Simulation summary

Q: What does DFT-HSE06 give for Cu2HgSiSe4 (Pmn21)?
A: The calculated lowest direct bandgap is 1.05 eV.

Q: What does r2SCAN+rVV10 give for KErS$_2$ (R$\bar{3}$m)?
A: The E$_{form}$ is -2.21 eV per atom.

As measured, LiBeP (P4/nmm) has a volume of 13.15 Å³/atom (diffraction).
Q: What does DFT-HSE06 give for LiBeP (Pnma)?
A: The V/N is 12.3 Å³/atom.

Task: estimate the DFT-r2SCAN result for HgNi$_3$O$_6$ (C2/m) (remark: the magnetic order is undecided).
Answer: net magnetization 0.00 μ_B/atom